formula	symmetry	case	functional	remark	result	lab value
WSSe	P3m1	-	HSE06@PBE	-	calculated E_g 1.09 eV	WSSe (P3m1): optical gap = 1.9 eV (film, 1 layer, 0 K, photoluminescence)
MgMnSe2 (magnesium manganese selenide)	I41/amd	-	SevenNet-0 (machine-learned potential)	-	lowest zone-centre optic mode frequency (negative when imaginary) 55.13 1/cm	-
HfIn2SiO7	Cm	-	GGA-PBEsol	-	average electron effective mass 0.41 m_e	-
Nb3Sn (niobium-tin)	Pm-3m	-0.5% equibiaxial strain in (111)	GGA-PBEsol	doubtful	⟨v_F⟩ 3.042 10⁵ m/s	-
LiAgGeS3	P21	+1% biaxial strain in the (001) plane	PET-OMat-S (machine-learned potential)	-	volume 22.1 Å³/atom	-
ZnBe3S2Te2	R3m	-	MACE-MPA-0 (machine-learned potential)	-	volume 20.3 Å³/atom	-
TaRuIrCo intermetallic	Pmmm	-	PET-OMat-S (machine-learned potential)	-	formation energy per atom -0.38 eV atom⁻¹	-
ordered MoS0.5Te1.5	P-3m1	-	GGA-PBEsol	doubtful: it includes the strain energy of another functional's geometry	formation energy per atom -0.35 eV atom⁻¹	-
InSbSeTe2	-	isolated sheet, biaxially strained in plane by +1.5%	PW91	-	reciprocal of the direction-averaged inverse hole effective mass 1.123 m_e	-
LiNbO3 (lithium niobate)	C2/m	-0.5% equibiaxial strain in (001)	GGA-PBEsol	-	volume 11.8 Å³/atom	unstrained LiNbO3 (R3c): volume = 10.62 Å³/atom (293 K, diffraction)
NaAuH2O2	Pm	-	SevenNet-l3i5 (machine-learned potential)	doubtful: it relaxed to a cell whose proportions differ from the given one's by over 8%	volume 12.6 Å³/atom	-
fcc tin	-	-	GFN1-xTB (tight binding)	-	arithmetic mean of the Voigt and Reuss shear moduli 78.58 GPa; Young's modulus (Voigt–Reuss–Hill average) 206.4 GPa; single-crystal elastic constant C11 230.8 GPa; single-crystal elastic constant C12 161.2 GPa; single-crystal elastic constant C44 134.3 GPa	Sn (I41/amd): Young's modulus = 55 GPa (298 K); Sn (body-centred tetragonal, I41/amd): shear modulus = 19 GPa
In4N2PAs	Pm	-	revTPSS	doubtful: it includes the strain energy of another functional's geometry	formation energy per atom 0.17 eV atom⁻¹	-
AuIn3 intermetallic	I4/mmm	-	GGA-PBEsol	-	density ρ 10.09 g/cc; average distance from each atom to its closest neighbor 3.145 angstrom; length of lattice vector a 4.509 angstrom; unit-cell parameter c 8.771 angstrom; shortest Au–X distance (X any atom) 3.145 angstrom	-
In2CO	P-6m2	-	GGA-PBE	-	formation energy per atom -0.07 eV atom⁻¹	-
TeI2 (tellurium diiodide)	P42/mnm	at 2 gigapascals	HSE06@PBE	-	calculated E_g 0.42 eV	-
Ba2Bi2O2Se3	C2/m	-	PET-MAD-S 1.6 (machine-learned potential)	-	volume 26.9 Å³/atom	Ba2Bi2O2Se3 (P21/c): volume = 26.45 Å³/atom (295 K, diffraction)
6R-calcium disilicide	R-3m	-	r²SCAN	-	formation energy per atom -0.43 eV atom⁻¹	formation enthalpy = -151 kJ/mol (C12, 298 K)
In2GaAlAs4	Pm	-	revTPSS	-	calculated E_g 0.45 eV	-
Ga2AlAs3	Cm	-	MACE-MPA-0 (machine-learned potential)	-	arithmetic mean of the Voigt and Reuss shear moduli 32.59 GPa; Young's modulus (Voigt–Reuss–Hill average) 84.95 GPa; Voigt-Reuss-Hill Poisson ratio ν_VRH 0.303; H_V (empirical estimate) 4.921 GPa; longitudinal acoustic velocity (polycrystalline average) 5.022 km s⁻¹; shear sound speed (polycrystalline) 2.668 km s⁻¹	-
NbCr3C4 (niobium chromium carbide)	C2/m	(010)-layered antiferromagnetic order	GGA-PBE	-	volume 9.3 Å³/atom	-
ordered Hf0.25Zr0.75N	C2/m	-	PET-MAD-S 1.6 (machine-learned potential)	-	volume 12.0 Å³/atom	-
Hf2Ta3NbC6 (hafnium tantalum niobium carbide)	Pm	-3% biaxial (001) strain at constant perpendicular cell length	MACE-MPA-0 (machine-learned potential)	-	strain energy 56.80 meV per atom; average in-plane stress (tensile positive) -28.12 GPa	-
NiPtGeSi	Pmn21	-	GGA-PBE	doubtful: it includes the strain energy of another functional's geometry	formation energy per atom -0.47 eV atom⁻¹	-